Calculated properties

BiLi2NbO6 (R-3, #148) / DFT-PBEsol / lattice constant a: 5.211 Å / lattice constant c: 14.31 Å / density: 6.095 g/cm³ / mean distance to the nearest neighbour: 1.972 Å / shortest distance between two atoms: 1.954 Å
S3Sb4Se3 (Pm, #6), As(Se) center (site 3 of 6), 8.33% As / rev-vdW-DF2 / theoretical widest gap near the Fermi level: 0.690 eV / theoretical gap between filled and empty levels: 0.000 eV; vs measured: S3Sb4Se3 (alloy, Pnma): band gap 1.33 eV (nanostructure, optical absorption)